Simulation summary

stannite Cu2CdGeSe4, ε_biax = -1.2% in the (001) plane
functional: DFT (PBEsol)
remark: without LO-TO splitting
highest Γ-point phonon frequency: 264 cm^-1
experimental value: unstrained Cu2CdGeSe4 (Pmn21): highest zone-centre phonon = 277 cm⁻¹ (powder, 295 K, micro-Raman)

KGaSnS4 (I-4), ε_biax = -0.75% in the (001) plane
functional: r2SCAN meta-GGA
static relative permittivity: 7.4

VP2 (C2/m)
functional: r2SCAN+SOC
E_f: -0.66 eV per atom

LiBeP (P4/nmm)
functional: HSE06@PBE
calculated bandgap: 1.83 eV

L12 Ni3Fe, (001) plane strained biaxially by +2.4%, remaining dimensions unchanged
functional: EAM (force field)
remark: without LO-TO splitting
highest Γ-point phonon frequency: 283 cm^-1

InAl2PAs2 (I-4m2), at p = 3 GPa
functional: r2SCAN meta-GGA
remark: without LO-TO splitting
highest Γ-point phonon frequency: 421 cm^-1

Cd2AlBiO6 (R3)
functional: OFR2
remark: doubtful
direction-averaged hole mass m_h (harmonic mean): 2.505 m_e

ordered Ba0.5Sr0.5AlGaO4 (P-3)
functional: r2SCAN+D4
mean high-frequency relative permittivity: 3.076
n_∞ (orientational average): 1.754
Δn (n_e − n_o): -0.044

In3Sc2Os (P4/mmm)
functional: r2SCAN meta-GGA
density of electronic states g(E) within roughly 0.2 eV on either side of the Fermi level: 0.470 states/eV per atom

ordered In0.4Ga0.4Al0.2P (Imm2)
functional: PET-OMAD-S+D3(BJ) (machine-learned potential)
E_f: -0.30 eV per atom

Mg2Bi3As (C2)
functional: HSE06 hybrid DFT
density ρ: 6.768 g/cm3
average distance from each atom to its closest neighbor: 2.734 Å
unit-cell edge length a: 9.565 Å
lattice parameter b: 9.006 Å
lattice parameter c: 4.981 Å
conventional-cell β: 120.9 deg

InMoO4F (C2/m), +3% strain along [001], no Poisson relaxation
functional: DFT (PBEsol)
elastic strain energy: 1.103 meV per atom
axial stress under uniaxial loading (tensile positive): 0.684 GPa

ordered Hf0.5Zr0.5RuSb (P-4m2)
functional: r2SCAN+SOC
density of electronic states g(E) within roughly 0.2 eV on either side of the Fermi level: 1.244 states/eV per atom

gamma-Si3N4 (Fd-3m), +1.5% uniaxial strain along [111]
functional: DFT (PBEsol)
elastic strain energy: 4.099 meV per atom
axial stress under uniaxial loading (tensile positive): 10.72 GPa

Mg3CdO2S2 (C2)
functional: DFT (PBEsol)
bulk elastic modulus: 81 GPa

SnTa2O6 (C2/c)
functional: HSE06 hybrid DFT
E_f: -2.58 eV per atom

MoAu3 (Pmmn)
functional: EAM (force field)
bulk elastic modulus: 155 GPa

LiGeP (R3m)
functional: BEEF-vdW
wavenumber of the lowest-lying optical phonon at the Brillouin zone centre (negative if imaginary): 32.91 cm^-1

BaZnOPo (P6_3mc)
functional: DFT (PBEsol)
C13: 22.35 GPa
C33: 61.18 GPa
C44: 19.43 GPa
Poisson's ratio from the Hill-averaged bulk and shear moduli: 0.292
longitudinal wave velocity of the polycrystalline aggregate: 3.254 km s⁻¹
transverse sound velocity v_t of the polycrystalline aggregate: 1.762 km s⁻¹

Nb (Fddd), ε_biax = +1.5% in the (010) plane
functional: r2SCAN meta-GGA
V/N: 18.6 Å³/atom
experimental value: unstrained Nb (Im-3m): volume = 17.98 Å³/atom (diffraction)

BaAl2Cd2 (I4/mmm)
functional: TM
E_f: -0.14 eV per atom

Ta2W3Ru4 (P-3m1), fixed Ta2W3Mo4 cell
functional: HSE06 hybrid DFT
calculated bandgap: 0.00 eV

RbKSSe (P3m1)
functional: r2SCAN meta-GGA
highest Gamma-point phonon wavenumber of the calculated cell: 361.0 cm^-1

orthorhombic LaTaO4, ε_biax = -1.2% in the (010) plane
functional: DFT (PBEsol)
elastic strain energy: 4.765 meV per atom
⟨σ_∥⟩ (tension positive): -4.802 GPa

SrAc2S2H4 (I4/mmm)
functional: r2SCAN meta-GGA
electron effective mass m*: 0.83 m_e

ordered Zr0.5Ti1.5Ge (I4mm)
functional: WC
density of electronic states g(E) within roughly 0.2 eV on either side of the Fermi level: 0.992 states/eV per atom

LiAu2Si (Fm-3m)
functional: r2SCAN+rVV10
E_f: -0.26 eV per atom

HfZrO4 (I41/a)
functional: PET-OMAD-S (machine-learned potential)
θ_D^el: 451.5 K

Ti2Pt2Ni2InAl (P-4m2)
functional: r2SCAN meta-GGA
wavenumber of the lowest-lying optical phonon at the Brillouin zone centre (negative if imaginary): 63.69 cm^-1

ordered HgPbTe0.5Se1.5 (Fmm2)
functional: DFT (PBEsol)
highest Gamma-point phonon wavenumber of the calculated cell: 156.1 cm^-1

NiSnSb (R-3m)
functional: r2SCAN meta-GGA
density of electronic states g(E) within roughly 0.2 eV on either side of the Fermi level: 0.486 states/eV per atom
orientationally averaged unscreened plasma frequency: 5.614 eV
ħω_p,ab: 5.404 eV
Drude ħω_p (c-axis component): 6.013 eV
orientation-averaged ρλ product: 11.88 10⁻¹⁶ Ω m²
basal-plane ρλ: 12.70 10⁻¹⁶ Ω m²

Pb4SnSSe4 (R3m)
functional: DFT (PBEsol)
unit-cell edge length a: 4.264 Å
lattice parameter c: 52.23 Å
density ρ: 7.848 g/cm3
average distance from each atom to its closest neighbor: 3.000 Å